Simulation summary

[HSE06] Li4TiO4 (P-421c): calculated electronic band gap = 6.47 eV
[PBE] Li8SiAs (R-3m, rhombohedral): formation energy from the elements = -0.35 eV/atom
[r2SCAN] Fe4YSi2 (Pnnm, orthorhombic): magnetic moment per atom = 1.31 μ_B/atom
[r2SCAN] KCdCl3 (Pnma): formation energy from the elements = -1.76 eV/atom; vs expt.: formation enthalpy -844.7 kJ/mol (298 K, quoted from Glushko's handbook)
[r2SCAN] CoNaAsO4 (R-3, rhombohedral): maximum magnetic moment on an individual atom = 2.57 Bohr magnetons, magnetisation μ_0M = 0.37 T, ferromagnetic stabilization energy relative to the lowest competing magnetic order = 20 meV per magnetic atom
[r2SCAN] ZnBe5N4 (P-3m1): cell volume per atom = 7.5 Å³/atom
[r2SCAN] Al2KF7 (P4/mmm, tetragonal): cell volume per atom = 12.9 Å³/atom
[r2SCAN] Ta3La2Rb3O12 (R3m, rhombohedral): calculated electronic band gap = 4.19 eV
[r2SCAN] Na3MgO(PO4) (Pna21): calculated direct band gap = 3.95 eV
[r2SCAN+U] CrKF3 (I4/mcm, tetragonal): density = 3.35 g/cm³, ΔE vs. competing phases = 36 meV atom⁻¹
[r2SCAN] YRuSi (Pnma): B_0 = 138 GPa
[r2SCAN+rVV10] CaAu2O4 (I41/a): B_0 = 121 GPa
[PBE] SnCoLa (Pnma, orthorhombic): elastic shear modulus = 35 GPa, tensile modulus = 89 GPa
[HSE06] PtLiCsSe3 (P21/m, monoclinic): calculated electronic band gap = 1.24 eV
[r2SCAN] VRu4Be3 (Im-3m): cell volume per atom = 11.4 Å³/atom
[r2SCAN] Fe2SrS4 (I422, tetragonal): cell volume per atom = 22.9 Å³/atom
[r2SCAN+U+rVV10] CrKCl3 (C2/c, monoclinic): magnetic moment per atom = 0.00 μ_B/atom
[PBE] elpasolite GaLiK2F6: magnetic moment per atom = 0.00 μ_B/atom
[HSEsol] Al2RaSe4 (C222, orthorhombic): magnetic moment per atom = 0.00 μ_B/atom
[r2SCAN] Tl2Ra2O5 (Cc): formation energy from the elements = -1.70 eV/atom
[r2SCAN+U] LiFeVO4F (P-1): calculated electronic band gap = 2.38 eV
[r2SCAN] Ni7Mn2Ca3 (R-3m, rhombohedral): magnetic moment per atom = 0.84 μ_B/atom
[r2SCAN] WZn3N4 (Pmn21, orthorhombic): density = 7.43 g/cm³, ΔE vs. competing phases = -188 meV atom⁻¹, atomisation energy per atom = 4.36 eV/atom
[PBE] TiMnGd2O6 (P21/c, monoclinic): cell volume per atom = 12.1 Å³/atom
[GW (G0W0@HSE06)] Bi2LaLi3 (P-3m1, trigonal), start: HSE06: calculated electronic band gap = 0.39 eV
[HSE06] BiTeF (R-3m): calculated direct band gap = 1.76 eV
[r2SCAN+rVV10] AuHgBr3 (Cc, monoclinic): elastic shear modulus = 5 GPa, tensile modulus = 13 GPa
[PBE] La5Pt2As (I4/mcm): magnetic moment per atom = 0.00 μ_B/atom
[PBEsol] TlLuP2O8 (C2/m, monoclinic), compare: mixture: PBEsol band gap = 2.15 eV
[r2SCAN] Li2BF5 (I41/amd, tetragonal): density = 2.51 g/cm³, ΔE vs. competing phases = 29 meV atom⁻¹, atomisation energy per atom = 4.86 eV/atom
[PBE] Gd3H2O2Cl2 (P-3m1, trigonal): magnetic moment per atom = 0.68 μ_B/atom
[PBE] Cu4S5 (P63/mmc): density = 4.38 g/cm³, ΔE vs. competing phases = 26 meV atom⁻¹, atomisation energy per atom = 3.42 eV/atom, density of states at the Fermi energy = 0.37 per eV per atom